{"formula": "sinoite (Si2N2O)", "case": "C–vacancy complex (C_N–v_N), charge +3, spin 1/2, about C1 symmetry, nucleus: Si with 1 O at 1.62 Å, 2 N at 1.70 to 1.73 Å and 1 C at 1.85 Å, 1.85 Å from the atom with the most spin", "xc": "hybrid DFT (HSE06)", "local spin population from Voronoi analysis [electrons]": 0.010, "PAW-sphere s spin population of the atom [electrons]": -0.003, "integrated p spin density inside the atomic PAW sphere [electrons]": -0.006, "Nd↑ − Nd↓ in the atom's PAW sphere [electrons]": 0.007}
{"formula": "gaseous InMe2(NH2)⁻", "case": "doublet, anion of: amidodimethylindium", "xc": "ωB97X-D3(BJ)", "distance between the central In atom and a coordinating C atom [Å]": 2.221, "indium–nitrogen distance [Å]": 2.147, "C-In-C bond angle [deg]": 112, "C–In–N interatomic angle [deg]": 106}
{"formula": "bilayer of α-In2Se3 (fourfold side up) on α-In2Se3 (fourfold side down) midway between AbBcA BaCcB and AbBcA CbAaC stacking", "case": "under -2% biaxial strain, stacking listed bottom to top, anions in uppercase", "xc": "HSE06-D3(BJ) on r2SCAN+rVV10 geometries", "remark": "not checked against measurements; a layer's own planes slip at some shifts, so it may keep its form only by symmetry; sensitive to the layer spacing, which this method didn't relax", "E − E(AbBcA BaCcB) [meV per unit cell]": 30.88}
{"formula": "gaseous SiMe3(tBu)", "case": "name: (tert-butyl)trimethylsilane", "xc": "B2GP-PLYP-D3(BJ)//ωB97X-D3(BJ)", "remark": "not checked against measurements", "vertical IE [eV]": 9.25, "adiabatic IP [eV]": 8.24}
{"formula": "ordered Ga0.125Al0.875N", "sg": "Cm", "case": "Hf replacing Ga, ordered alloy", "xc": "DD-RSH-CAM", "remark": "a lower state may be missing; this method missed its lab check on levels", "full width at half maximum of the emission band at room temperature for hole capture at charge 0 [eV]": 0.72}
{"formula": "NH2/NH-terminated amorphous Si3N4 (4.3 NH2/nm², 4.3 NH/nm²)", "case": "reaction Mo(NtBu)2(NMe2)2 → MoC12H30N4* (in which the surface's N-Si bond parts; Mo(NtBu)2(NMe2)2 = bis(tert-butylimido)bis(dimethylamido)molybdenum), surface cell area 2.33 nm², p = 10 Pa", "xc": "transition-state theory on rev-vdW-DF2//r2SCAN+rVV10", "remark": "this method missed its lab check on sticking probabilities; its edge-sharing tetrahedra may be unusually reactive; one patch of a glass that a learned potential made; the slab has a lower form; with estimated vibrations", "log10 of the forward rate constant from the adsorbed state (s⁻¹) at 250 °C": -3.0}
{"formula": "clean α-Al2O3(0001) surface", "case": "reacted BCl3 (split into BCl2 (on Al and O) and Cl (on Al)), surface concentration Γ = 0.73 nm⁻²", "xc": "r2SCAN on r2SCAN+rVV10 geometries", "remark": "other products may be lower", "ΔE_vac relative to the adsorbate-free surface [eV]": 0.75}
{"formula": "amorphous SiO2 with 4.1×10¹⁴ OH/cm²", "case": "reaction O-H* + AlMe2(OiPr) → O-AlMe2* + iPrOH (AlMe2(OiPr) = isopropoxodimethylaluminium), supercell area of 1.45 nm²", "xc": "ωB97M-V//r2SCAN+rVV10", "remark": "not checked against measurements; one patch of a glass that a learned potential made; the slab has a lower form", "reaction energy from the separated reactants to the adsorbed products [eV]": -2.01, "overall reaction energy, separated reactants to separated products [eV]": -1.14, "desorption energy E_des of the gas-phase product [eV]": 0.87}
{"formula": "bare TiN(100)", "case": "surface Ti atom (bonded to 5 N, and to N of the adsorbate; level with the adsorbate-free surface's top heavy atom; one of 2 alike) beside the adsorbed product of the step HfCp(NMe2)3 → Hf(C5H5)(NMe2)2* + NMe2*, coverage 0.86 per nm²", "xc": "RPBE ΔSCF on r2SCAN+rVV10 geometries", "remark": "its lab check passed, but had no case like this; the program warned about the relaxation's electronic state; its calibration, in a metal, may not carry over; the product may have lower forms", "Ti 2p3/2 XPS peak position on a Fermi-referenced binding-energy scale calibrated with one measured line [eV]": 454.73}
{"formula": "D023 HfAl3", "experimental value": "formation enthalpy = -148 kJ/mol (give or take 0.021, at 300 K, by direct drop calorimetry)", "xc": "r2SCAN+rVV10//rev-vdW-DF2", "formation energy from the elements [eV atom⁻¹]": -0.44}
{"formula": "borophosphosilicate glass (Si28B6P4O75, B:P:Si = 3:2:14)", "case": "reaction B-O + H2 → B-H + H-O of one molecule with one B-O bond, one reaction site chosen for a low transition state: 1.35 Å bond, attacked B 3-fold coordinated by O, leaving O linked to 1 B and 1 Si at 134° from the bond", "xc": "PBE0-D3(BJ) on r2SCAN+rVV10 geometries", "remark": "the glass is a bond-switching model; the attacked bond doesn't fully break", "calculated Γ-point band gap of the product supercell [eV]": 7.31}
{"formula": "*CHCHC(C)O + *O → *CCHC(C)O + *OH on Ru(10-15)", "xc": "rev-vdW-DF2", "remark": "not checked against measurements", "reaction energy with each species adsorbed separately [eV]": 0.03}